Ga5NAs4 in I-4, tetragonal / DFT-HSE06 / calculated min. direct gap: 1.168 eV
Al2BAs3 in P3m1, at 1.5 GPa / PET-OMat-S (machine-learned potential) / volume: 20.0 Å³ per atom
BaLaAuO4 in I4mm, tetragonal / OFR2 / E_f: -2.04 eV/atom
PdGa2 in I4/mcm / DFT-HSE06 / volume: 16.5 Å³ per atom
Ga2S3 in Cmc21, orthorhombic / MACE-MPA-0+D3(BJ) (machine-learned potential) / volume: 20.0 Å³ per atom; vs experiment: Ga2S3 (Cc): volume 21.34 Å³/atom (294 K, diffraction)
SiO2 in I41/amd, tetragonal, with the lattice vectors of GeO2 / mTASK / calculated band gap Eg: 6.38 eV; vs experiment: unstrained SiO2 (quartz, P3121): band gap 9.3 eV (single crystal, 298 K, indirect)
MnPt7 in Fm-3m, cubic / DFT-HSE06 (remark: not the ground state) / bulk elastic modulus: 247 GPa
V2Al in Cmcm, orthorhombic / HISS / volume: 13.5 Å³ per atom
Cs2MoF5 in P4/mmm, +1.5% biaxial strain in the (001) plane, other dimensions held / DFT-r2SCAN (remark: not the ground state) / net magnetic moment μ: 0.38 μ_B/atom
TiCuAl2 in P4/mmm / DFT-r2SCAN / density of states N(E) averaged over approximately EF ± 0.2 eV: 0.443 states/eV per atom / mean Fermi speed: 4.825 10⁵ m/s / orientationally averaged unscreened plasma frequency: 4.668 eV / ħω_p,ab: 4.376 eV / free-carrier plasma energy in the c direction: 5.204 eV / ρ × λ (directional average): 13.09 10⁻¹⁶ Ω m²
CsRbIn2I6 in Cm / DFT-PBEsol / ΘD (elastic): 60.08 K
TiNi2Al3 in P4/mmm / DFT (LDA) (remark: doubtful: it includes the strain energy of another functional's geometry) / E_f: -0.62 eV/atom
LaGaSe2 in Pmn21, orthorhombic / DFT-PBEsol / bulk elastic modulus: 63 GPa
TaMo2 in Cmme, orthorhombic / DFT (LDA) / density of states N(E) averaged over approximately EF ± 0.2 eV: 0.558 states/eV per atom
BaRuTe in P-6m2, hexagonal / DFT-PBEsol / volume: 28.0 Å³ per atom
Cd5S2Se2Te in R3m / LAK / density of states N(E) averaged over approximately EF ± 0.2 eV: 0.105 states/eV per atom
InGaS2Se in Cmc21, -0.75% uniaxial strain along [010] / DFT (LDA) / E(ε) − E(0): 0.143 meV per atom / uniaxial normal stress (compression negative): -0.283 GPa
YMgB4 in P6/mmm, hexagonal, 1/1 superlattice / DFT-r2SCAN / electrical resistivity at 300 K: 32.0 μΩ-cm
Rh2AlSi2 in P-3m1, trigonal / DFT-PBEsol (remark: without LO-TO splitting) / top zone-centre optical mode: 381 cm^-1
Zr2RuHg in P4/mmm, tetragonal, with the lattice vectors of Zr2RuZn / DFT-HSE06 / density of states N(E) averaged over approximately EF ± 0.2 eV: 0.427 states/eV per atom / mean Fermi speed: 3.476 10⁵ m/s
ordered WS1.5Se0.5 in Imm2, orthorhombic / DFT-PBEsol / E_f: -0.62 eV/atom
Mg4SiGeO8 in F-43m / DFT-HSE06 / calculated min. direct gap: 5.959 eV
Mo2TiTe6 in C2/m, monoclinic / DFT-HSE06 / calculated band gap Eg: 0.00 eV
wurtzite ZnTe in P63mc, hexagonal, biaxial ε∥ = +2%, (11-20) plane / DFT-r2SCAN / volume: 29.4 Å³ per atom; vs experiment: unstrained ZnTe (P63mc): volume 27.59 Å³/atom (diffraction)
Ba3VSe5 in I4/mcm / DFT-r2SCAN / E_f: -1.87 eV/atom
BaCa3Se4 in P4/mmm / AM05 / ΘD (elastic): 284.5 K
Ta3InB in Pm-3m, cubic / WC / density of states N(E) averaged over approximately EF ± 0.2 eV: 1.053 states/eV per atom
Be2Zn3SSe4 in R3m, rhombohedral, under an applied pressure of 4 GPa / r2SCAN0 / calculated min. direct gap: 4.284 eV
MnSeF in P3m1, trigonal / r2SCAN+rVV10 / a: 3.376 Å / unit cell dimension c: 5.303 Å / ρ: 4.850 g/cm³ / avg. NN distance rNN: 2.275 Å / minimum first-shell coordination distance d_min of F: 2.160 Å / largest F–ligand distance in the first coordination shell: 2.160 Å
Mo2Ru2CN in Imm2 / DFT-HSE06 (remark: doubtful: it includes the strain energy of another functional's geometry) / E_f: 0.15 eV/atom
Zr3Sn in P63/mmc, hexagonal / r2SCAN+SOC / volume: 22.3 Å³ per atom; vs experiment: Zr3Sn (Pm-3n): volume 22.31 Å³/atom (diffraction)
ordered HgS0.75Se0.25 in I4/mmm, tetragonal / DFT-r2SCAN / frequency of the lowest Γ-point optical mode (negative values denote imaginary frequencies): 39.14 cm^-1